DFT results

compound; space group; experiment; functional; result
MgScSi; Cmcm; -; r2SCAN; volume 19.3 Å³/atom
Li2SiTeO6; Pnn2; -; r2SCAN+rVV10; energy of formation -2.10 eV/atom
Na2CO3 (disodium carbonate); P-1; Na2CO3 (C2/m): formation enthalpy -1131 kJ/mol (298 K); PBE; energy of formation -1.73 eV/atom
CrF6La; R-3m; -; r2SCAN+U; net moment 0.38 μB/atom
MnFeAsTe; Pmm2; -; r2SCAN+rVV10; volume 23.6 Å³/atom
Bi2K2LiY; Pmc21; -; r2SCAN+rVV10; net moment 0.00 μB/atom
spinel cobalt rhodium oxide; -; -; r2SCAN; volume 11.0 Å³/atom
HO4V2; Pm; -; r2SCAN+U+rVV10; "largest atomic moment 1.44 μB; magnetisation 0.56 T; lead of parallel spins over the best other order 16 meV per magnetic atom"
OZr3; P6322; OZr3 (R-3c): volume 17.83 Å³/atom (diffraction); r2SCAN; volume 18.0 Å³/atom
CaLaO6V2; Imm2; -; r2SCAN; volume 11.3 Å³/atom
Ni2Si; P-62m; Ni2Si (orthorhombic Pbnm, Pnma): bulk modulus 147 GPa (x-ray diffraction); r2SCAN; bulk modulus 216 GPa
CaI6MgRb2; Fm-3m; -; r2SCAN; electronic permittivity by r2SCAN 3.39